Calculated properties

When Sr2AgAl [P4/mmm] is calculated with r2SCAN, the V/N is 30.3 Å^3/atom.

When hexagonal NiZn2Si [P63/mmc, #194] is calculated with MACE-MPA-0 (machine-learned potential), the V/N is 13.6 Å^3/atom.

We ran LDA on diamond (carbon) (+1.2% uniaxial deformation along [111]) and found that its V/N is 5.5 Å^3/atom. As measured, unstrained C (Fd-3m) has a volume of 5.67 Å³/atom (313 K, diffraction).

When zinc-blende beryllium selenide [F-43m, #216] is calculated with PET-OMAD-S (machine-learned potential), the V/N is 16.9 Å^3/atom.

When orthorhombic niobia [Pmmn, #59] is calculated with r2SCAN+rVV10, the V/N is 13.9 Å^3/atom. Experiment gives Nb2O5 (C2/c) a volume of 11.91 Å³/atom (diffraction).

When orthorhombic Mo9W2Nb [Immm, #71] ((010) plane strained biaxially by +0.75%) is calculated with HISS, the V/N is 15.7 Å^3/atom.

When cubic ScMg4Sr [F-43m, #216] (+1.6% uniaxial deformation along [110]) is calculated with AM05, the V/N is 26.7 Å^3/atom.

We ran r2SCAN+D3(BJ) on cubic SnNbTi2 [Fm-3m, #225] and found that its V/N is 17.4 Å^3/atom.

We ran HSE06 on tetragonal Ir3Fe [P4/mmm, #123] ((110) plane strained biaxially by +3.6%) and found that its V/N is 14.5 Å^3/atom.

When Cd5S2Se2Te [R3m] is calculated with TM, the V/N is 28.2 Å^3/atom.

When orthorhombic SnAu [Pnma, #62] is calculated with HSE06, the V/N is 21.8 Å^3/atom. Experiment gives SnAu (P63/mmc) a volume of 22.35 Å³/atom (diffraction).

We ran PBEsol on Co2PtNiSi2 [P-4m2] and found that its V/N is 12.7 Å^3/atom.

We ran HSE06 on hexagonal GaHf4PC2 [P-6m2, #187] and found that its V/N is 15.7 Å^3/atom.

We ran PET-OMat-S+D3(BJ) (machine-learned potential) on monoclinic indium sulphide [C2/c, #15] and found that its V/N is 22.6 Å^3/atom. As measured, In2S3 (R-3c) has a volume of 21.83 Å³/atom (diffraction).

When monoclinic Sn2Ag2CaBa [C2, #5] is calculated with MACE-MPA-0 (machine-learned potential), the V/N is 28.2 Å^3/atom.

We ran GAM on orthorhombic RhV [Cmmm, #65] (+1.6% uniaxial deformation along [001]) and found that its V/N is 13.9 Å^3/atom. As measured, unstrained RhV (P4/mmm) has a volume of 13.58 Å³/atom (diffraction).

When tetragonal AlCuPt2 [P4/mmm, #123] is calculated with LDA, the V/N is 13.3 Å^3/atom.

We ran HSE06 on orthorhombic Zn4ScCa [Pmmm, #47] and found that its V/N is 19.4 Å^3/atom.

We ran r2SCAN on double perovskite strontium aluminum tantalate [Fm-3m, #225] ((110) plane strained biaxially by +3%) and found that its V/N is 12.3 Å^3/atom.

When Ca2NiCu [Amm2] is calculated with r2SCAN, the V/N is 22.5 Å^3/atom.

When BaSiN2 [I-42d] (+1.6% biaxial strain in the (110) plane) is calculated with PBEsol, the V/N is 14.4 Å^3/atom. Experiment gives unstrained BaSiN2 (Cmce) a volume of 15.09 Å³/atom (150 K, diffraction).

When tetragonal CdAg2Se4 [I41/a, #88] is calculated with HSE06 (remark: doubtful: the cell's symmetry or starting geometry may have kept it from a lower structure), the V/N is 23.2 Å^3/atom.

We ran PET-OMAD-S (machine-learned potential) on tetragonal AlRu2Ge [P4/mmm, #123] and found that its V/N is 13.2 Å^3/atom.

When Sr2HfO4 [Pbam] (+3% biaxial strain in the (001) plane) is calculated with vdW-DF3-opt1, the V/N is 15.3 Å^3/atom.